DFT results

As measured, Sb2Te3 (alpha, rhombohedral, R-3m) has a bulk modulus of 36.1 GPa (powder, equation of state from earlier experiments). Calculations on Sb2Te3 [P-3m1] with r2SCAN+rVV10 yield a B0 of 30 GPa.
Calculations on Zr3PdPt2In2Ga [Amm2] with r2SCAN yield a B0 of 149 GPa.
With r2SCAN, we obtain for Sc6As2Te3Se [C2/m] a B0 of 77 GPa.
Calculations on Zn3Ni4V [P4/mmm] with r2SCAN yield a B0 of 182 GPa.
With r2SCAN, we obtain for PrP2 [P21/c] a B0 of 79 GPa.
Calculations on In(IO3)2(OH)·H2O [P-1] with r2SCAN+rVV10 yield a B0 of 32 GPa.
With r2SCAN, we obtain for BaC2 [C2/c] a B0 of 41 GPa.
With r2SCAN+rVV10, we obtain for BaLa2Se3 [P-3m1] a B0 of 62 GPa.
With r2SCAN+U, we obtain for ZnFeO4B [Pmc21] a B0 of 171 GPa.
With r2SCAN, we obtain for CuSbF6 [Fm-3m] a B0 of 61 GPa.
Calculations on Al2Ni9Fe [P4/mmm] with r2SCAN yield a B0 of 205 GPa.
Calculations on AgCu3Sr4 [Pmm2] with r2SCAN yield a B0 of 29 GPa.
Calculations on Zn23Sc6Si [Fm-3m] with r2SCAN yield a B0 of 94 GPa.
Calculations on Ti3Mn [P4/mmm] with r2SCAN yield a B0 of 132 GPa.
Calculations on HT-AlLiK2F6 with r2SCAN yield a B0 of 52 GPa.
With r2SCAN, we obtain for Ni3PtSi4 [P21/m] a B0 of 184 GPa.